Crystal & Symmetry & Case & Functional & Remark & E$_{vac}$ − E$_F$ [eV] & measured \\
\hline
Mg & R-3m & (0001) surface plane, t$_{film}$ = 20.8 Å & DFT-LDA & - & 3.8 & Mg (hcp, P63/mmc): work function 3.86 eV ((0001) face) \\
B1 TiC & - & (001) surface plane, t$_{film}$ = 6.4 Å & DFT (PBEsol) & - & 4.5 & work function 3.8 eV ((001) face, experiment quoted from Oshima et al.) \\
CoNi2Si6 & Immm & (001) surface, 5.7 Å film & DFT (PBE) & - & 5.0 & - \\
Au$_2$Cu$_2$InSn & I4mm & (100) surface plane, t$_{film}$ = 6.0 Å & DFT (PBE) & - & 4.6 & - \\
AgCu$_2$AuSn$_2$ & I4mm & (100) surface plane, t$_{film}$ = 8.2 Å & PBE+D3(BJ) & - & 4.4 & - \\
fcc Cu & - & (111) surface plane, t$_{film}$ = 8.4 Å & PBEsol+D3 & - & 4.6 & work function 4.89 eV (fcc, single crystal, (111) face) \\
Zr$_2$RuFeSe$_2$ & R3m & (11-20) surface plane, t$_{film}$ = 8.4 Å & DFT (PBE) & doubtful & 3.5 & - \\
CeCu2Ge2 & I4/mmm & (100) surface, 4.1 Å film & DFT (PBEsol) & - & 4.0 & - \\
θ-Al$_2$Cu & I4/mcm & (100) surface plane, t$_{film}$ = 6.1 Å & DFT (PBE) & - & 4.5 & - \\
HfZrS$_2$Te$_2$ & Pm & ultrathin sheet, number of layers: 2 & DFT-LDA & - & 5.0 & - \\
YPtGa$_3$ & I-4m2 & (100) surface plane, t$_{film}$ = 4.1 Å & DFT (PBE) & - & 4.2 & - \\
NiZnSn$_2$ & - & slab cut parallel to the (10-10) plane, approximately 7 Å thick & vdW-DF-C09 & - & 4.1 & - \\
FeGeSi & Ima2 & (010) surface plane, t$_{film}$ = 8.5 Å & DFT (PBEsol) & - & 4.9 & - \\
η-AuSn$_4$ & Ccce & (010) surface plane, t$_{film}$ = 11.8 Å & optB88-vdW & - & 4.2 & - \\
Sr$_2$CuO$_3$ & Immm & (001) surface plane, t$_{film}$ = 6.3 Å & DFT (PBE) & - & 2.2 & - \\
L11 NiCu & R-3m & (11-20) surface plane, t$_{film}$ = 3.7 Å & BLYP & - & 4.0 & - \\